Compound & Space group & System & measured & Method & Remark & Calculated band gap [eV] \\
\hline
C1 Ga1 Mo2 & R3̄m, rhombohedral & - & C1 Ga1 Mo2 (P63/mmc): band gap 0 eV (a metal, no gap) & HSE06 & - & 0.00 \\
BaLa2SnO6 & R-3 & - & - & DSH & - & 6.25 \\
C2H8Cl2N4S2Zn & P-1 & - & - & DD-RSH-CAM & - & 7.13 \\
Al2 Ti1 & Cmcm, orthorhombic & - & - & HSEsol & - & 0.00 \\
H1 S2 V1 & R3m, rhombohedral & in the TaS₂H lattice & - & HSE06+D3(BJ) & - & 0.95 \\
Cr1 Cu1 S3 Sr1 & P2₁/m, monoclinic & collinear uudd ordering & - & vdW-DF2 & - & 0.45 \\
As2 Nb1 Ta1 & Imm2, orthorhombic & under biaxial strain of +1.2% in the (001) plane & - & HSE06 & - & 0.00 \\
Cs1 H1 Pb1 & P2₁/m, monoclinic & - & - & WC & - & 0.26 \\
Co2CuSn & Fm-3m & - & - & LDA & - & 0.00 \\
Ag2 Ba1 Sb1 Zn1 & Imm2, orthorhombic & - & - & PBEsol & - & 0.00 \\
Bi1 Fe1 O6 Tl2 & R3, rhombohedral & - & - & r2SCANh & not the ground state & 1.46 \\
GeSi7 & P-4m2 & - & - & PBE0@PBE & - & 1.66 \\